First-principles data

We ran MACE-MPA-0 (machine-learned potential) on WVC₂ (P3̄m1) and found that its modulus of rigidity (Hill average) is 212.3 GPa, its aggregate Young's modulus Y (VRH) is 547.1 GPa, its elastic stiffness constant C11 is 694.8 GPa, its elastic stiffness constant C12 is 303.8 GPa, its elastic stiffness constant C13 is 272.8 GPa and its elastic stiffness constant C33 is 792.6 GPa.
We ran DFT (PBEsol) on ordered Sc₀.₅Al₀.₅N (R3m) (uniaxial strain ∥ [11̄00]: -0.5%) and found that its modulus of rigidity (Hill average) is 55.81 GPa, its aggregate Young's modulus Y (VRH) is 150.7 GPa, its total energy per atom referenced to zero strain is 0.212 meV/atom, its uniaxial stress σ (positive in tension) is -1.024 GPa and its ν_VRH is 0.350.
When B2NP (Cm) (+1.5% uniaxial strain along [010]) is calculated with PBE+D3(BJ), the modulus of rigidity (Hill average) is 114.7 GPa, the aggregate Young's modulus Y (VRH) is 284.9 GPa, the total energy per atom referenced to zero strain is 3.467 meV/atom, the uniaxial stress σ (positive in tension) is 7.936 GPa and the ν_VRH is 0.242.
When RbSnAs (P6₃mc) is calculated with PET-MAD-S 1.6 (machine-learned potential), the modulus of rigidity (Hill average) is 15.42 GPa, the aggregate Young's modulus Y (VRH) is 38.69 GPa, the elastic stiffness constant C11 is 45.81 GPa, the elastic stiffness constant C12 is 17.66 GPa, the elastic stiffness constant C13 is 15.99 GPa and the elastic stiffness constant C33 is 45.11 GPa.
When ScTaO4 (I-4m2) is calculated with MACE-MPA-0 (machine-learned potential), the modulus of rigidity (Hill average) is 55.52 GPa, the aggregate Young's modulus Y (VRH) is 149.8 GPa, the elastic stiffness constant C11 is 337.2 GPa, the elastic stiffness constant C12 is 103.9 GPa, the elastic stiffness constant C13 is 116.4 GPa and the elastic stiffness constant C33 is 189.5 GPa.
We ran PET-OMAD-S (machine-learned potential) on half-Heusler MgAuSn and found that its modulus of rigidity (Hill average) is 30.83 GPa, its aggregate Young's modulus Y (VRH) is 80.93 GPa, its elastic stiffness constant C11 is 104.8 GPa, its elastic stiffness constant C12 is 55.64 GPa, its elastic stiffness constant C44 is 35.89 GPa and its ν_VRH is 0.313.
In experiments on unstrained GaSb (F-43m), the Poisson's ratio is 0.248 (isotropic average of measured elastic constants) and the longitudinal speed of sound is 4.26 km/s (298 K). In experiments on unstrained GaSb (zincblende, F-43m), the shear modulus is 35.4 GPa (isotropic polycrystal average) and the Young's modulus is 88 GPa (isotropic polycrystal average). We ran DFT (PBEsol) on GaSb ((001) plane strained biaxially by -1.2%) and found that its modulus of rigidity (Hill average) is 31.13 GPa, its aggregate Young's modulus Y (VRH) is 78.62 GPa, its total energy per atom referenced to zero strain is 2.329 meV/atom, its mean in-plane normal stress in the tension-positive convention is -1.045 GPa, its ν_VRH is 0.263 and its polycrystalline longitudinal elastic wave velocity vl is 4.137 km/s.
In the lab, SrF2 (Fm-3m) shows a shear modulus of 35 GPa (cubic, 293 K, polycrystal average from single-crystal data), a Young's modulus of 88 GPa (298 K), a C11 of 124 GPa (single crystal), a C12 of 43.05 GPa (fluorite, single crystal, 300 K, ultrasonic), a C44 of 31.9 GPa (single crystal, 298 K, adiabatic) and a Poisson's ratio of 0.29 (cubic, 293 K, polycrystal average from single-crystal data). When cubic SrF2 (Fm-3m) is calculated with PET-OMAD-S (machine-learned potential), the modulus of rigidity (Hill average) is 35.48 GPa, the aggregate Young's modulus Y (VRH) is 91.76 GPa, the elastic stiffness constant C11 is 127.7 GPa, the elastic stiffness constant C12 is 47.17 GPa, the elastic stiffness constant C44 is 32.60 GPa and the ν_VRH is 0.293.